Computed values

Zr2Si0.75Rh0.25 (space group I4/mcm, #140), disordered solid solution by r2SCAN => V/N 19.5 Å^3/atom
Pd3Si0.5P0.5 (space group Pnma, #62), disordered solid solution by r2SCAN => V/N 14.6 Å^3/atom
Ni0.75Pd0.25Ge (space group Pnma), random alloy by r2SCAN => V/N 14.0 Å^3/atom
rhombohedral GaLaO3 (space group R-3c, #167) by r2SCAN => V/N 11.8 Å^3/atom [experiment: volume 11.91 Å³/atom (diffraction)]
Br2GdH (space group P63/mmc, #194) by r2SCAN+rVV10 => V/N 22.6 Å^3/atom
Ga4SnO8 (space group C2/m) by r2SCAN => V/N 11.6 Å^3/atom
CdSn0.65Si0.35As2 (space group I-42d), random alloy by r2SCAN+rVV10 => V/N 26.4 Å^3/atom
C2SiTa3 (space group P63/mmc, #194) by r2SCAN => V/N 12.8 Å^3/atom
Pd3Si0.75P0.25 (space group Pnma, #62), disordered solid solution by r2SCAN => V/N 14.6 Å^3/atom
F7KSc2 (space group Cmmm, #65) by r2SCAN => V/N 14.0 Å^3/atom
CuW0.375Mo0.625O4 (space group P-1), random alloy by r2SCAN => V/N 11.1 Å^3/atom
Bi2O12S3 (space group C2/c, #15) by r2SCAN => V/N 14.3 Å^3/atom
O9V4 (space group Pnma, #62) by r2SCAN => V/N 11.6 Å^3/atom [experiment: volume 11.76 Å³/atom (diffraction)]
monoclinic CuNb2O6 by r2SCAN => V/N 11.4 Å^3/atom [experiment: volume 11.35 Å³/atom (diffraction)]
Gd0.5Sc0.5AlO3 (space group Pnma, #62), disordered solid solution by r2SCAN => V/N 9.9 Å^3/atom
Li7O6Ta (space group R3, #146) by r2SCAN => V/N 9.1 Å^3/atom